Cs2B12H12 (Fm-3): theory against experiment

Volume
- calculated, r²SCAN: 13.77 Å³/atom
- experiment: 13.80 Å³/atom (diffraction)